Simulation summary

According to HISS, Ru<sub>2</sub>Al<sub>3</sub> in I4/mmm has a calculated energy band gap of 0.0 eV.

According to WC, LaBi<sub>2</sub>O<sub>4</sub>Br in P4/mmm (+1.6% [100] uniaxial strain, lateral dimensions fixed) has a calculated energy band gap of 0.8 eV.

At the HSE12 level, Ti<sub>3</sub>S<sub>2</sub>Te<sub>4</sub> in P3m1 shows a calculated energy band gap of 0.0 eV.

According to PBEsol, SnGe<sub>3</sub>SeTe<sub>3</sub> in R3m has a calculated energy band gap of 0.3 eV.

According to HSE06, TiPdNiGa in F-43m (constrained to the TiPdNiAl lattice) has a calculated energy band gap of 0.0 eV.

At the BEEF-vdW level, SnSb2Te4 in R-3m shows a calculated energy band gap of 0.4 eV.

At the HISS level, MgRu<sub>2</sub>Ge<sub>2</sub> in I4/mmm shows a calculated energy band gap of 0.0 eV.

According to HSE06, ScSF in P4/nmm (on the lattice of YSF) has a calculated energy band gap of 1.9 eV.

When AlN (zincblende, F-43m) at ambient pressure is measured, the band gap is 5.4 eV (298 K). According to HSE06, zinc-blende AlN (pressure: 4 GPa) has a calculated energy band gap of 4.6 eV.

At the DD-r²SCANH level, TlPO<sub>4</sub> in Cmcm shows a calculated energy band gap of 3.6 eV.

According to HSE06, HfTa<sub>2</sub>Al<sub>4</sub> in I4/mmm has a calculated energy band gap of 0.0 eV.

According to HSE06, CsRbGa<sub>2</sub>O<sub>4</sub> in I-4 has a calculated energy band gap of 4.9 eV.

According to LDA, Rb<sub>2</sub>ZrCl<sub>2</sub>Br<sub>4</sub> in C2/m has a calculated energy band gap of 2.8 eV.

At the HSE06 level, KSrI3 in Cmcm (at 8 GPa) shows a calculated energy band gap of 4.3 eV.

At the DD-RSH-CAM+SOC level, CaZrN<sub>2</sub> in R-3m shows a calculated energy band gap of 1.5 eV.

At the HISS level, PbGe<sub>2</sub>Si<sub>5</sub> in Cm (constrained to the Sn<sub>2</sub>PbSi<sub>5</sub> lattice) shows a calculated energy band gap of 0.6 eV.

At the HSE06 level, Sc6TaVO2 in Fm-3m shows a calculated energy band gap of 0.0 eV.

At the r²SCAN level, Ca2Cd2ZnTe5 in R3m shows a calculated energy band gap of 1.4 eV.

According to r²SCAN, ZnCuAl in Ama2 (constrained to the AuCuAl lattice) has a calculated energy band gap of 0.0 eV.

At the r²SCAN level, MgCdGe4 in P2/m shows a calculated energy band gap of 0.0 eV.

At the HSE06 level, Sc<sub>2</sub>TeSe in R-3m shows a calculated energy band gap of 0.0 eV.

According to HSE06, Ba<sub>3</sub>InO<sub>4</sub>F in I4/mcm has a calculated energy band gap of 4.7 eV.

When unstrained Ga2S3 (monoclinic, Cc) is measured, the band gap is 3.05 eV (single crystal, 300 K, thermoreflectance). At the LDA level, hexagonal Ga<sub>2</sub>S<sub>3</sub> (+2% biaxial strain in (0001), no Poisson relaxation) shows a calculated energy band gap of 1.6 eV.

According to r²SCAN, MgCd2S3 in I-4m2 (+1.5% uniaxial strain along [001]) has a calculated energy band gap of 2.2 eV.